Formula & Space group & Case & Theory & Remark & Result & experimental value \\
\hline
ordered GaTe0.25Se0.25S0.5 & P3m1, no. 156 & - & MACE-MPA-0+D3(BJ) (machine-learned potential) & without LO-TO splitting & highest optical phonon frequency at Γ 315 cm-1 & - \\
C3Si & P63mc & - & revPBE & - & calculated lowest direct bandgap 3.377 eV & - \\
monoclinic Nb$_{2}$VRe & P2/m, monoclinic & - & rev-vdW-DF2 & doubtful: it includes the strain energy of another functional's geometry & formation energy -0.1 eV per atom & - \\
rutile-type VF$_{2}$ & - & (001) biaxial strain, ε = +1% & WC & - & calculated E$_{g}$ 0.5 eV & - \\
MgH4O2Cl2 & C2/m & +3.38% shear strain between [001] and [010] & DFT-HSE06 & - & calculated lowest direct bandgap 6.905 eV & - \\
cubic FeAg$_{3}$ & Pm$\bar{3}$m, cubic & with the lattice vectors of AlAg$_{3}$ & DFT (LDA) & - & net magnetic moment μ 0.7 Bohr magnetons per atom & - \\
orthorhombic Li$_{2}$In$_{3}$Sn$_{2}$Pb & Pmmm, orthorhombic & (001) biaxial strain, ε = +0.75% & DFT-PBE & - & unit cell dimension a 4.567 Å; b 4.752 Å; c lattice constant 9.304 Å; mass density 6.604 g/cm3; mean nearest-neighbor separation 3.235 Å; minimum distance from Pb to its nearest neighbors 3.295 Å & - \\
orthorhombic RbNa$_{2}$CoO$_{3}$ & Pmmn, orthorhombic & - & PBE+U & - & net magnetic moment μ 0.0 Bohr magnetons per atom & - \\
tetragonal Sr$_{2}$ZrTiO$_{6}$ & P4/mmm, tetragonal & - & DFT-r2SCAN & - & calculated E$_{g}$ 2.2 eV & - \\
orthorhombic ZrTi$_{2}$NbSi$_{8}$ & Amm2, orthorhombic & - & DFT-PBE & - & cell volume per atom 15 Å^3/atom & - \\
Mo2IrCo & P3m1 & - & DFT-r2SCAN & - & cell volume per atom 14 Å^3/atom & - \\
ilmenite TiFeO$_{3}$ & R$\bar{3}$, rhombohedral & -1% strain applied along the [0001] axis & DFT-PBEsol & - & cell volume per atom 10 Å^3/atom & unstrained TiFeO3 (R-3): volume 10.53 Å³/atom (diffraction) \\
ZrSnSe$_{4}$ & - & two-dimensional (2D) nanosheet & vdW-DF2 & - & density of states N(E) averaged over approximately E$_{F}$ ± 0.2 eV 0.201 states/eV per atom & - \\
monoclinic Co$_{3}$NiCu$_{2}$ & Cm, monoclinic & - & EAM (force field) & - & lowest zone-center optical phonon frequency (negative if imaginary) 105.5 cm-1 & - \\
half-Heusler VNiAs & - & - & DFT-PBE & - & cell volume per atom 15 Å^3/atom & - \\
orthorhombic SiO$_{2}$ & Pna2$_{1}$, orthorhombic & - & PBE+D3(BJ) & - & calculated E$_{g}$ 5.6 eV & SiO2 (phase not stated): band gap 9.0 eV (300 K) \\
monoclinic ScGa$_{4}$Al$_{3}$N$_{8}$ & Pm, monoclinic & - & mBJ & - & calculated E$_{g}$ 3.8 eV & - \\
tetragonal KMgSb & P4/nmm, tetragonal & biaxially strained by -3% in the (001) plane, cell otherwise fixed & DFT (LDA) & doubtful; without LO-TO splitting & highest optical phonon frequency at Γ 317 cm-1 & - \\
orthorhombic Al$_{2}$AsPO$_{8}$ & P222, orthorhombic & (100) biaxial strain, ε = -1.6% & PBE+D3(BJ) & - & CBM effective mass 0.66 m0 & - \\
zinc-blende CdSe & F-43m & - & DFT-PBE & - & cell volume per atom 30 Å^3/atom & CdSe (P63mc): volume 28.05 Å³/atom (diffraction) \\
orthorhombic ordered Ta$_{1.5}$Nb$_{1.5}$Si$_{2}$ & Amm2, orthorhombic & (001) biaxial strain, ε = +1.6% & DFT-PBE & - & calculated E$_{g}$ 0.0 eV & - \\
orthorhombic SbSBr & Pnma, orthorhombic & - & PBE+D3(BJ) & - & lowest zone-center optical phonon frequency (negative if imaginary) 30.82 cm-1; ⟨ε$_{∞}$⟩ 8.800; long-wavelength index of refraction (isotropic average) 2.966 & - \\
trigonal ordered In$_{0.25}$Ga$_{0.75}$Se & P3m1, trigonal & - & PET-OMat-S+D3(BJ) (machine-learned potential) & - & bulk elastic modulus 30 GPa & - \\
LaSbAl2O6 & I-42m & - & DFT-PBEsol & - & harmonic mean of the directional hole effective masses 0.939 m0 & - \\